| Formula | Symmetry | Case | measured | Functional | Remark | Result |
|---|---|---|---|---|---|---|
| Ag2AlGaSSe3 | P1, triclinic | - | - | PBEsol | - | directional harmonic mean hole mass ⟨1/mh*⟩⁻¹ 0.306 m_e; GH 17.54 GPa; E_VRH 46.83 GPa; ν (Hill average) 0.335; longitudinal acoustic velocity (polycrystalline average) 3.684 km s⁻¹ |
| In5GaAlAsSb6 | Cm, monoclinic | - | - | r²SCAN | - | mean Ga–neighbor distance (4 nearest neighbors) 2.670 Å; mean In–neighbor distance (4 nearest neighbors) 2.806 Å |
| L12 Mn3Pt | Pm-3m | -1.2% uniaxial strain along [110] | - | r²SCAN | - | net magnetization 3.1 μB per atom |
| Ni4BC | P4/mmm, tetragonal | - | - | r²SCAN | - | frequency of the lowest Γ-point optical mode (negative values denote imaginary frequencies) 79.73 cm-1 |
| VTi2SiC4 | P3m1, trigonal | -1% uniaxial strain along [11-20] | - | MS-PBEl | - | average DOS within approximately ±0.2 eV of the Fermi level 0.285 states/eV per atom |
| La6Al3Zn2Cd | Cmmm, orthorhombic | - | - | PET-MAD-S 1.6 (machine-learned potential) | - | K0 46 GPa |
| CaMg3O2S2 | C2, monoclinic | - | - | PBEsol | without LO-TO splitting | ω_max(Γ) 543 cm-1 |
| Nb3Ru4Ag | I4/mmm, tetragonal | - | - | r²SCAN | - | formation energy -0.2 eV/atom |
| V5Os | Cmmm, orthorhombic | - | - | TPSS | - | theoretical electronic band gap 0.0 eV |
| SrCaPd2Zn | Imm2, orthorhombic | - | - | HSE06 | - | theoretical electronic band gap 0.0 eV |
| Co3PtN | Pm-3m, cubic | +2% biaxial strain in the (001) plane | - | SevenNet-0 (machine-learned potential) | - | mean atomic volume 11 Å^3/atom |
| Hf4AuC2As | P-6m2, hexagonal | - | - | PET-OMat-S (machine-learned potential) | - | C44 81.67 GPa; ν (Hill average) 0.294; longitudinal acoustic velocity (polycrystalline average) 4.547 km s⁻¹; polycrystalline transverse sound velocity 2.458 km s⁻¹; elastic Debye temperature θD 322.5 K |
| YScInN3 | P2/m, monoclinic | - | - | PBEsol | doubtful | directional harmonic mean hole mass ⟨1/mh*⟩⁻¹ 0.415 m_e |
| PdAgN2 | R-3m, rhombohedral | - | - | PBEsol | - | mean atomic volume 12 Å^3/atom |
| KTl2TaO4 | Cm | -1% biaxial strain in the (001) plane | - | AK13 | - | theoretical electronic band gap 4.4 eV |
| Ta5Pt3 | Cmmm, orthorhombic | - | - | r²SCAN | - | electron-phonon resistivity at 300 K 47 μΩ·cm |
| ZrTiSe2Te2 | P3m1 | +0.5% uniaxial strain along [11-20] | - | r2SCAN+D3(BJ) | - | average DOS within approximately ±0.2 eV of the Fermi level 0.276 states/eV per atom; energy difference ΔE with respect to the unstrained lattice 0.147 meV per atom; uniaxial stress (+ tensile, − compressive) 0.420 GPa |
| Mn3Sn2Al | Cmmm, orthorhombic | - | - | PBEsol | not the ground state | theoretical electronic band gap 0.0 eV |
| Ti3Ag2Ga | P4/mmm | - | - | r²SCAN | - | basal-plane ρe-ph at 300 K 23.72 μΩ·cm; c-axis resistivity due to electron-phonon scattering at 300 K 95.48 μΩ·cm; electron-phonon coupling strength λ 0.637; electronic MFP λe (T = 300 K) 3.504 nm |
| Ti2Cr | Cmcm, orthorhombic | -1.2% uniaxial strain along [010] | - | PET-MAD-S 1.6 (machine-learned potential) | - | mean atomic volume 15 Å^3/atom |
| BaCaAuSb | F-43m, cubic | - | - | PET-OMAD-S (machine-learned potential) | without LO-TO splitting | ω_max(Γ) 132 cm-1 |
| SrAl2SnO6 | R-3, rhombohedral | - | - | r2SCAN+D3(BJ) | - | formation energy -2.9 eV/atom |
| Mo2Ru | P-3m1 | - | - | HSE06 | - | theoretical electronic band gap 0.0 eV |
| SrPbSSe | P4/mmm, tetragonal | - | - | MS0 | - | theoretical electronic band gap 1.1 eV |
| BaAg2SiSe2Te2 | C2 | - | - | r²SCAN | - | electron band mass 0.44 m_e |
| Mg3ZnTe4 | P-43m, cubic | +3% biaxial strain in the (111) plane | - | WC | - | energy difference ΔE with respect to the unstrained lattice 11.72 meV per atom; mean in-plane stress (negative in compression) 1.900 GPa |
| A15 Zr3Au | Pm-3n, cubic | - | band gap 0 eV (a metal, no gap) | HSE06 | - | theoretical electronic band gap 0.0 eV |
| CoCuAl2 | Pmc21, orthorhombic | - | - | optPBE-vdW | - | mean atomic volume 13 Å^3/atom |
| AlTe | R-3m, rhombohedral | - | - | PET-OMAD-S+D3(BJ) (machine-learned potential) | - | frequency of the lowest Γ-point optical mode (negative values denote imaginary frequencies) 34.25 cm-1; lattice thermal conductivity (κxx + κyy + κzz)/3 at 300 K 5.121 W/(m K); phonon thermal conductivity perpendicular to the c-axis at 300 K 6.807 W/(m K); lattice thermal conductivity κL along c at 300 K 1.748 W/(m K); mean κ_lat of the monoisotopic crystal at T = 300 K 5.271 W/(m K) |
| RuNiAl2 | Fm-3m, cubic | - | - | LDA (VWN) | - | average DOS within approximately ±0.2 eV of the Fermi level 0.406 states/eV per atom; ⟨vF⟩ 4.501 10⁵ m/s |
| Sr2CdS3 | Immm | - | - | PBEsol | - | GH 27.05 GPa; E_VRH 70.41 GPa; ν (Hill average) 0.301; longitudinal acoustic velocity (polycrystalline average) 4.662 km s⁻¹; polycrystalline transverse sound velocity 2.485 km s⁻¹ |
| SnTeH2 | R-3m | - | - | r2SCAN+rVV10 | - | formation energy 0.4 eV/atom |